Simulation summary

Compound & Symmetry & Case & measured & Functional & Remark & Result \\
\hline
ZrHfMgSrSb$_4$ & P-1, #2 & - & - & r2SCAN & - & energy of mixing ΔE$_{mix}$ (reference states: Mg$_2$HfZrSb$_4$ and Sr$_2$HfZrSb$_4$, both in space group P2/m) 30.73 meV per atom \\
CrPS$_4$ (chromium thiophosphate) & C2/m, #12 & - & ordered moment = 2.8 μB (for Cr, give or take 0.1, at 3 K, by neutron diffraction, on a powder) & HSE06 & - & largest local magnetic moment (spin contribution) 2.842 μ_B \\
Pd$_2$Ni$_2$FeZr & Imm2, #44 & - & - & EAM (force field) & doubtful: the cell and its end members may not have kept one structure & energy of mixing ΔE$_{mix}$ (reference states: ZrFeNi$_4$ and ZrFePd$_4$, both in space group F-43m) 54.34 meV per atom \\
TlGaF6 & R-3 & Si substituting for Ga, 1 in 4 & - & HSE06 & - & computed HOMO-LUMO energy gap ΔE$_{HL}$ 0.000 eV \\
RuIr2NiAl4 & P4mm & (110) surface, 4.2 Å film & - & r2SCAN+rVV10 & - & surface energy γ 2.60 J m⁻² \\
Sc$_3$GeTe$_2$ & C2/c, #15 & (010) surface plane, t$_{film}$ = 6.0 Å & - & r2SCAN+SOC & - & vacuum work function 3.62 eV \\
TiN (titanium nitride) & - & - & volume = 9.51 Å³/atom (diffraction) & GFN1-xTB (tight binding) & - & average volume per atom 9.2 Å^3/atom \\
SnSe (tin selenide) & P2$_1$/m, #11 & - & - & M06-SX & - & median photon energy hν for optical transitions 2.704 eV \\